DFT results

Crystal, Symmetry, System, Theory, Remark, Result, observed
CsSi8H, P21/m, -, "HSE06 with independent particles, at long wavelengths", -, long-wave birefringence by independent particles on HSE06's bands 0.123; long-wave refractive index by independent particles on HSE06's bands 3.05, -
RbCuTeS3, "P2_13, no. 198", -, DD-r2SCANH with spin-orbit coupling, -, excess of the least direct gap over the band gap by DD-r2SCANH 0.06 eV, -
La2AlBr3, P-3m1, -, r2SCAN, the magnetic order is undecided, largest atomic moment 0.20 μB; magnetisation 0.04 T; size of the spin polarisation at Fermi level 4 %, -
LuCu6Ta7O22, "C2, no. 5", temperature: 300, Boltzmann equation in the hybrid HSE06, -, "mean lattice thermal conductivity at 300 K by the Boltzmann equation in HSE06 1.69 W/(m K); mean width of the phonons, as a share of their frequency, at 300 K by the Boltzmann equation in HSE06 4.12 %; share of the lattice thermal conductivity that is tunnelling between modes at 300 K by the Boltzmann equation in HSE06 41.01 %", -
BaNi2Ge2, "I4/mmm, no. 139", "(001) surface plane, treated as non-magnetic", r2SCAN, -, work function 1.30 eV, -
KLuMg4S6, R-3m, temperature: 300, Boltzmann equation in the hybrid HSE06, -, "mean lattice thermal conductivity at 300 K by the Boltzmann equation in HSE06 7.71 W/(m K); lattice thermal conductivity in its worst direction at 300 K by the Boltzmann equation in HSE06 1.97 W/(m K); ratio of the best direction's lattice thermal conductivity to the worst's at 300 K by the Boltzmann equation in HSE06 5.37; mean width of the phonons, as a share of their frequency, at 300 K by the Boltzmann equation in HSE06 1.09 %; share of the lattice thermal conductivity that is tunnelling between modes at 300 K by the Boltzmann equation in HSE06 1.85 %", -
ScHf3N4, "P4/nmm, no. 129", -, LDA, -, shear modulus 182 GPa; Young's modulus 451 GPa, -
Ca3Cr2O8, "C2/c, no. 15", -, HSE06, the magnetic order is undecided, net moment 0.00 μB/atom, -
BaS3, P-421m, -, HSE06, -, calculated band gap 2.47 eV, "BaS3 (P-421m): band gap = 2.51 eV (nanostructure, diffuse reflectance)"
Ni3Sn4, "C2/m, no. 12", -, r2SCAN, -, net moment 0.00 μB/atom, -
hexagonal BaTiO3, -, -, "HSE06, of the electrons alone, at long wavelengths", -, birefringence 0.054; refractive index 2.227, "refractive index = 2.2 (hexagonal, mean index); BaTiO3 (P4mm): size of the birefringence = 0.056 (single crystal, at 546 nm, 298 K)"
CdSn12Te10S3, "R3, no. 146", "temperature: 300, bands: hse06, carriers: holes, doping: 19", r2SCAN's bands fitted to HSE06's (with spin-orbit coupling), -, "band gap of the bands used, in HSE06 with spin-orbit coupling 0.39 eV", -
TlBi2SbTe2I6, "C2, no. 5", -, r2SCAN+rVV10, -, net moment 0.00 μB/atom, -
MgSnN2, "R-3m, no. 166", start: r²SCAN, GW (G₀W₀@r2SCAN), -, calculated band gap 3.38 eV, "MgSnN2 (alloy, Fm-3m): band gap = 2.3 eV"
ZrB12, Fm-3m, (311) surface, r2SCAN, perhaps lowered by a distortion, surface energy 2.82 J/m2, -
Ga2GeAs2, "R3m, no. 160", -, r2SCAN+rVV10, -, calculated band gap 0.85 eV, -